Computed values

Crystal, Space group, observed, Theory, a-axis length [angstrom], c lattice constant [angstrom]
CaC2-type LuC2, I4/mmm, "a = 3.563, c = 5.964 Å (diffraction)", DFT (PBE), 3.571, 6.044